Simulation summary

Sr2HfZrO6 in Pmna
functional: DFT-PBE
formation energy: -3.36 eV/atom

Pt4Pd2Ge3 in Amm2, orthorhombic, in the Pt4Ni2Ge3 lattice
functional: DFT-PBE
mean distance to the nearest neighbour: 2.473 Å
mean distance from the Pd site to its 4 nearest neighbours: 2.453 Å

Sn4C3Ge in Amm2, orthorhombic
functional: rev-vdW-DF2
density of states within about 0.2 eV of the Fermi level: 0.076 states/eV per atom

MgO in P4/nmm, tetragonal
functional: DFT (LDA)
remark: without LO-TO splitting
highest zone-center phonon frequency: 681 cm-1
expt.: MgO (rocksalt, Fm-3m): highest zone-centre phonon = 396.5 cm⁻¹ (single crystal, 295 K, infrared reflectance)

CoAgAl2 in P4/mmm, tetragonal, uniaxially strained by +1% along [001]
functional: DFT-PBEsol
remark: without LO-TO splitting
highest zone-center phonon frequency: 351 cm-1

PbHf2SiO8 in P2, monoclinic
functional: CHGNet 0.3.0 (machine-learned potential)
lowest optical phonon at the zone centre (negative if imaginary): 78.74 cm⁻¹

2H-InAs, at a pressure of 3 GPa
functional: DFT-PBE
theoretical band gap: 0.00 eV
expt.: InAs (wurtzite, P63mc): band gap = 0.48 eV (nanostructure, 10 K, polarized photocurrent spectroscopy)

NbAl5 in P6_322, hexagonal
functional: DFT-r2SCAN
remark: without LO-TO splitting
highest zone-center phonon frequency: 378 cm-1

InGaS2, nanosheet
functional: DFT-r2SCAN
mean distance to the nearest neighbour: 2.435 Å
height between the outermost atoms: 4.897 Å
lattice constant a: 3.727 Å
mean distance from the S site to its 3 nearest neighbours: 2.435 Å

TiNbAlC in P6_3mc, hexagonal
functional: optB88-vdW
remark: doubtful: it includes the strain energy of another functional's geometry
formation energy: -0.72 eV/atom

TaCr5N6 in P-6m2, hexagonal
functional: LAK
density of states within about 0.4 eV of the Fermi level: 0.683 states/eV per atom

In2S3 in R-3m, -0.75% biaxial strain in the (0001) plane
functional: PBE+D3(BJ)
energy relative to the unstrained cell: 1.152 meV/atom
mean in-plane stress, positive in tension: -1.083 GPa